HSE gives P on the Se site (P$_{Se}$) in NaYSSe (R3m, #160) (1 in every 7 substituted) (remark: doubtful: it includes the strain energy of another functional's geometry) a substitution energy of 3.32 eV.
GGA-PBEsol predicts that Na on the Al site (Na$_{Al}$) in aluminium nitride (1 in every 24 substituted) has a net spin moment of the cell of 2 μB and a largest spin moment on one atom of 0.332 μB.
evGW@r2SCAN gives F on the O site (F$_{O}$) (4-fold site) in Ba$_{2}$Sc$_{2}$O$_{5}$ (barium scandium oxide) (Cm, #8) (1 in every 20 substituted) (remark: doubtful: the cell, or its vacuum, may be too small for this result) a calculated widest gap near the Fermi level of 2.068 eV and a calculated gap between filled and empty levels of 2.068 eV.
DD-r2SCANH predicts that SnGa$_{2}$O$_{4}$ (tin gallium oxide) (Ama2, #40) has a calculated widest gap near the Fermi level of 5.195 eV and a calculated gap between filled and empty levels of 5.195 eV.
rev-vdW-DF2 predicts that the neutral Bi vacancy (V$_{Bi}$) (6-fold site) in Rh$_{3}$Bi$_{2}$S$_{2}$ (rhodium bismuth sulfide) (R$\bar{3}$m, #166) (28-atom simulation cell, with respect to the elemental phases) (remark: doubtful: it includes the strain energy of another functional's geometry) has a formation energy of 2.01 eV.
r²SCAN predicts that CdHg$_{2}$S$_{3}$ (cadmium mercury sulfide) (Cmc2$_{1}$, #36) has a lattice constant a of 12.56 Å, a lattice constant b of 7.254 Å, a lattice constant c of 6.833 Å, a density of 6.506 g/cm³, a mean distance to the nearest neighbour of 2.554 Å and a mean distance from Cd to its 4 nearest neighbours of 2.549 Å.
HSE gives NaCeSe$_{2}$ (sodium cerium selenide) (R$\bar{3}$m, #166) a magnetic moment of 0.25 μB/atom.
r²SCAN gives Ti$_{2}$VC (titanium vanadium carbide) (P6$_{3}$/mmc, #194) a formation energy of -0.40 eV/atom.
r2SCAN+D3(BJ) predicts that Ga substituting for Sn (site 3 of 4) in TaSn4S7Se3 (P3m1) (1 in 12) has a substitution energy of 0.34 eV.
GGA-PBEsol gives V$_{2}$Mo$_{2}$Al$_{3}$ intermetallic (R$\bar{3}$m, #166) a density of states within about 0.2 eV of the Fermi level of 0.712 states/eV per atom, a shear modulus (Hill average) of 60.36 GPa, a Young's modulus (Hill average) of 163.1 GPa, an elastic constant C11 of 279.6 GPa, an elastic constant C12 of 139.6 GPa and an elastic constant C13 of 125.5 GPa.
As measured, CdO (Fm-3m) has a mean surface energy of 0.5 J/m² (rough surface enthalpy from heat of dissolution of powder, heat of solution calorimetry). LDA gives a cadmium monoxide(1 0 1) slab (I4/mcm, #140) (8.0 Å thin film) a surface energy of 0.84 J/m2.
GGA-PBEsol gives Sn on the Sb site (Sn$_{Sb}$) (8-fold site) in uranium diantimonide (P4/nmm, #129) (1 in every 16 substituted) a lattice constant a of 4.254 Å, a lattice constant c of 8.499 Å, a mean distance from the doped site to its 8 nearest neighbours of 3.122 Å and a change in volume per atom of -0.132 %.
rev-vdW-DF2 gives a nanosheet of ordered As$_{2}$S$_{1.5}$Te$_{1.5}$ (Cm, #8) (1 layer thick) (remark: doubtful) an electron affinity of 5.23 eV.
r²SCAN gives Fe on the vanadium site (Fe$_{V}$) in Ti$_{5}$VN$_{3}$ (titanium vanadium nitride) (Cmmm, #65) (1 in every 4 substituted) a lattice constant a of 6.964 Å, a lattice constant b of 20.60 Å, a lattice constant c of 3.006 Å, a mean distance from the doped site to its 3 nearest neighbours of 2.047 Å and a change in volume per atom of 0.182 %.
As measured, bulk La2Mn2O3Se2 (I4/mmm) has an optical gap of 1.38 eV (powder, absorption onset). WC predicts that a La$_{2}$Mn$_{2}$O$_{3}$Se$_{2}$(1 0 0) slab (I4/mmm, #139) (4.0 Å thin film) (remark: not the ground state) has a calculated band gap of 0.46 eV.
PET-OMat-S (machine-learned potential) predicts that HfZr2AuN (P4/mmm) has a bulk modulus of 164 GPa.
GGA-PBEsol predicts that ordered In$_{0.2}$Al$_{0.8}$As$_{0.8}$Sb$_{0.2}$ (R3m, #160) has an elastic constant C13 of 34.70 GPa, an elastic constant C33 of 124.5 GPa, an elastic constant C44 of 29.63 GPa, a Poisson's ratio (Hill average) of 0.275, a Vickers hardness (empirical estimate) of 5.105 GPa and a longitudinal speed of sound in a polycrystal of 5.051 km/s.
HSE predicts that AgCd2GaSe4 (Cm) has a volume of 27.2 Å³/atom.
r²SCAN predicts that neutral interstitial H (H$_{i}$) in Ba$_{2}$HgAsBi (Cc, #9) (calculated in a cell of 30 atoms) has a calculated gap between filled and empty levels of 0.000 eV.
r2SCAN+D3(BJ) predicts that Sc substituting for Ge in β-Ge3N4 (P63/m) (1 in 12) has a substitution energy of -0.98 eV.
HSE predicts that the (1 1 1) face of Ni$_{6}$Zn$_{2}$C (nickel zinc carbide) (Fm$\bar{3}$m, #225) (16.6 Å thin film) has a work function of 5.08 eV.
r²SCAN gives the (0 1 0) face of SrLaCuTe$_{3}$ (strontium lanthanum copper telluride) (P2$_{1}$/m, #11) (6.6 Å thin film) an electron affinity of 3.31 eV.
HISS+SOC gives the (001) surface of BaScCuTe3 (P21/m) (9.2 Å film) an electron affinity of 3.57 eV.
GGA-PBEsol predicts that the (11$\bar{2}$0) face of SrPdF$_{6}$ (strontium palladium fluoride) (R$\bar{3}$m, #166) (3.6 Å thin film) has an electron affinity of 6.12 eV.
r2SCAN+D3(BJ) predicts that Sb on the Te site (Sb$_{Te}$) (site 2 of 2) in ordered MoS$_{0.5}$SeTe$_{0.5}$ (Cm, #8) (1 in every 4 substituted) has a substitution energy of 1.28 eV.
GGA-PBEsol gives the (0 0 1) face of Nb$_{4}$Au intermetallic (C2/m, #12) (5.4 Å thin film) a work function of 3.87 eV.
BLYP gives the (110) surface of Sc3TiIr4 (P4/mmm) (10.9 Å film) a work function of 3.34 eV.
N12-SX predicts that the (010) surface of InAl3P3As (Cm) (6.0 Å film) has a calculated band gap of 1.05 eV.
r²SCAN gives neutral Co on the Ti site (Co$_{Ti}$) in Ti$_{2}$RhCo$_{5}$ intermetallic (I4/mmm, #139) (calculated in a cell of 32 atoms) a mean outward shift of the defect site's first shell of neighbours of -0.048 Å and a largest shift of a host atom of 0.078 Å.
r²SCAN predicts that lanthanum scandium oxide (P2$_{1}$/m, #11) has an electron effective mass of 0.77 m_e.
GGA-PBEsol predicts that the neutral Ni vacancy (V$_{Ni}$) (next to 2 Fe, 2 Ge and 8 Ni) in FeNi$_{6}$Ge (iron nickel germanide) (P4/mmm, #123) (32-atom simulation cell, with respect to the elemental phases) has a formation energy of 1.56 eV.
r2SCAN+D3(BJ)-ATM gives the neutral Al vacancy (V$_{Al}$) (site 1 of 2) in Nb$_{12}$MoAl$_{3}$ intermetallic (Pmmm, #47) (calculated in a cell of 32 atoms) a density of states within about 0.4 eV of the Fermi level of 0.992 states/eV per atom.